InGeSe in R-3m, rhombohedral
functional: r2SCAN+rVV10
shear modulus: 20 GPa
E: 51 GPa

Zr4BaTe8 in R-3m, rhombohedral
functional: r2SCAN+rVV10
volume: 35.9 Å³/atom

monoclinic aluminum niobate
functional: r2SCAN, of the electrons alone, at long wavelengths
birefringence Δn: 0.120
refractive index: 1.974

half-Heusler SnPtZr
functional: r2SCAN meta-GGA
heat of formation: -1.15 eV per atom

quadruple perovskite Sn4Cu3SrO12, gap: HSE06, wavelength: 325, period: 89, width: 27, height: 134
functional: Meep, on r2SCAN+U with the gap of HSE06
325 nm extinction ratio as a wire-grid polarizer: 1.2 dB
WGP transmittance at 325 nm: 94 %

Ti3SiC2 in P63/mmc
functional: isotropic Eliashberg theory in r2SCAN
superconducting transition temperature from isotropic Eliashberg theory: 0.2 K

LaMoGe3 in P63/mmc
functional: r2SCAN meta-GGA
lowest zone-centre optical mode frequency: 72 cm-1
frequency of the highest optical mode at q = 0 neglecting LO–TO splitting: 278 cm-1

Zn3Ni2Ca in P6/mmm, hexagonal
functional: r2SCAN meta-GGA
volume: 15.4 Å³/atom

double perovskite YNMO
functional: r2SCAN+U
maximum on-site magnetic moment: 2.71 μ_B
magnetization: 0.54 T
energy of the lowest non-ferromagnetic order relative to the ferromagnetic state: 13 meV per magnetic atom
experimental value: ordered moment 3.12 μB (for Mn, 10 K, neutron powder diffraction), saturation moment per atom 0.497 μB (polycrystal, 5 K, magnetization up to 5 T)

Hg2BeTe3 in Cmc21
functional: Boltzmann equation in r2SCAN
off-diagonal share of κ_lat at room temperature with the r2SCAN meta-GGA: 11.02 %
r2SCAN Boltzmann-transport lattice thermal conductivity anisotropy (highest/lowest direction) at room temperature: 1.30
worst-direction phonon thermal conductivity k_ph at room temperature (Boltzmann transport, r2SCAN): 0.64 W/mK
mean relative phonon linewidth at room temperature (r2SCAN): 4.7 %
BTE-calculated mean phonon thermal conductivity κ_ph at room temperature using the r²SCAN functional: 0.73 W/mK

cadmium metagermanate in C2/c, monoclinic
functional: phonons at Γ and the response to a field (r2SCAN)
low-frequency dielectric constant used as input to AMSET: 9.6
ħω_po: 49 meV

CaZn5 in P6/mmm, (21-31) surface
functional: r2SCAN meta-GGA
work function φ: 3.93 eV